DFT results

Cr3GaMnSn (space group P4mm); PET-OMat-S (machine-learned potential) (remark: without LO-TO splitting); highest zone-center phonon frequency 316 cm⁻¹
C3Nb2Ta (space group Cmmm), in the unit cell of TaNb2N3; GGA-PBEsol; density of states within about 0.4 eV of the Fermi level 0.317 states/eV per atom
HfLi5P3 (space group C2/c), biaxially strained by -2.4% in the (001) plane; mBJ; computed band gap 1.5 eV
cobaltous oxide (CoO) (space group I-4m2), [110]–[001] shear strain: +2.4%; GGA-PBE; mean distance to the nearest neighbour 1.946 Å; shortest distance from Co to its first shell of neighbours 1.946 Å; longest distance from Co to its first shell of neighbours 1.954 Å
Ba3O6S, two-dimensional crystal; DFT-LDA; electron affinity 1.7 eV
IrCo2Al (space group P4/mmm); PET-OMat-S (machine-learned potential); volume 12 Å³ per atom
ordered ZnS0.5Se0.5 (space group P3m1), uniaxial [11-20] strain of +1%; GGA-PBE; mean transverse strain -0.284 %
AlB2N3 (space group Cmc21), biaxially strained by +0.8% in the (010) plane; r²SCAN; volume 7 Å³ per atom
Hf3N5V2 (space group R-3m), biaxially strained by +1% in the (0001) plane; GGA-PBEsol; strain normal to the (0001) plane -0.865 %
Al2Pt (space group P4/mmm); MACE-MPA-0 (machine-learned potential) (remark: doubtful: it relaxed to a cell whose proportions differ from the given one's by over 8%); volume 18 Å³ per atom [experiment: Al2Pt (Fm-3m): volume 17.20 Å³/atom (diffraction)]
Li2NbO6V (space group R-3); GGA-PBEsol; formation energy -2.4 eV per atom
ordered Cd0.5Hg0.5Se (space group P3m1); Stillinger-Weber (force field); volume 28 Å³ per atom
Na2ZnSiO4 (space group Pc), +2.4% biaxial strain in the (001) plane; r²SCAN; energy relative to the unstrained cell 3.296 meV/atom; mean in-plane stress, positive in tension 1.952 GPa
Na2PdC2 (space group P-3m1), at 10 GPa; r²SCAN; hole mass (harmonic mean over directions) 1.582 m_e
Ca2F6Pb (space group P-3m1), biaxially strained by +1% in the (11-20) plane; GGA-PBE; energy relative to the unstrained cell 0.962 meV/atom; mean in-plane stress, positive in tension 1.020 GPa
InGa2ScN4 (space group P3m1), +1% uniaxial strain along [0001], other dimensions held; HSEsol; computed smallest direct gap 2.151 eV